Simulation summary

Calculations on Ba$_{6}$Pd$_{2}$Ag [No. 162] with DFT (r2SCAN) yield a calculated energy band gap of 0.00 eV.

With DFT (r2SCAN), we obtain for CuNbO$_{3}$ [No. 148] a calculated energy band gap of 1.31 eV. In the lab, CuNbO3 (C2/m) shows a band gap of 1.89 eV (powder, diffuse reflectance).

With DFT (r2SCAN), we obtain for Mg4Pt5Al [P4/mmm] a calculated energy band gap of 0.00 eV.

With hybrid DFT (HSE06), we obtain for ZnPdF5 [C2/c] a calculated energy band gap of 2.92 eV.

Calculations on CsEr$_{5}$S$_{8}$ [No. 12] with r2SCAN+rVV10 (remark: 4f levels left out) yield a calculated energy band gap of 2.47 eV.

Calculations on Gd$_{2}$SnS$_{5}$ [No. 55] with hybrid DFT (HSE06) yield a calculated energy band gap of 0.86 eV.

Calculations on USiPO [No. 26] with DFT (r2SCAN) yield a calculated energy band gap of 0.08 eV.

With r2SCAN+rVV10, we obtain for YAgUS$_{4}$ [No. 74] a calculated energy band gap of 0.00 eV.